{"formula": "Sr2ZnSbBi", "sg": "#36", "xc": "HSE06", "remark": "doubtful: a reported test of magnetic order or of stability may not show what is said of it", "calculated band gap [eV]": 0.66}
{"formula": "TeO2", "sg": "C2", "case": "at 1.5 GPa", "experiment": "TeO2 (P41212) at ambient pressure: optical gap = 3.5 eV", "xc": "WC", "calculated band gap [eV]": 2.69}
{"formula": "B3As2Sb", "sg": "#119", "case": "external pressure of 5 GPa", "xc": "PBE0", "calculated band gap [eV]": 2.18}
{"formula": "scheelite-type scandium vanadate", "sg": "#88", "case": "+2% (110) biaxial strain, out-of-plane dimension fixed", "experiment": "unstrained ScVO4 (I41/amd): optical gap = 3.49 eV (77 K, lowest band of the luminescence excitation spectrum)", "xc": "LDA", "calculated band gap [eV]": 2.21}
{"formula": "Pb3ZnSSe3", "sg": "Amm2", "xc": "MS1", "calculated band gap [eV]": 0.73}
{"formula": "LiAgSe", "sg": "Cmme", "case": "on the lattice of LiAgS", "xc": "B1WC", "calculated band gap [eV]": 2.32}
{"formula": "CdKCl2Br", "sg": "#123", "xc": "HSE06", "calculated band gap [eV]": 2.68}
{"formula": "Ni2LaZnAs2", "sg": "#164", "case": "at the lattice parameters of MgLaNi2As2", "xc": "HISS", "calculated band gap [eV]": 0.00}
{"formula": "Fr2Se3", "sg": "#36", "xc": "DD-r2SCANH", "calculated band gap [eV]": 2.42}
{"formula": "distrontium cuprate", "sg": "#71", "case": "+1.2% biaxial strain parallel to (001)", "experiment": "unstrained Sr2CuO3 (single-chain cuprate, Immm): band gap = 1.5 eV", "xc": "HSE06", "calculated band gap [eV]": 0.00}
{"formula": "Pb2Sn2CGe3", "sg": "#25", "xc": "LDA", "calculated band gap [eV]": 0.00}
{"formula": "Al4MgAs4Se", "sg": "#160", "xc": "GW (G₀W₀@r2SCAN)", "calculated band gap [eV]": 2.13}
{"formula": "TiAg2Cs2Te4", "sg": "#21", "xc": "HSE06", "calculated band gap [eV]": 1.65}
{"formula": "TiSnO3", "sg": "#11", "experiment": "TiSnO3 (R-3): band gap = 1.82 eV (powder, diffuse reflectance)", "xc": "LC-ωPBE", "calculated band gap [eV]": 8.22}
{"formula": "Au2LaSrP2", "sg": "#164", "case": "at the lattice parameters of SrLaPt2P2", "xc": "HSE06", "calculated band gap [eV]": 0.00}
{"formula": "gallium oxide", "sg": "#160", "case": "-0.5% biaxial strain parallel to (0001)", "experiment": "unstrained Ga2O3 (C2/m): band gap = 4.9 eV (bulk)", "xc": "AM05", "calculated band gap [eV]": 2.10}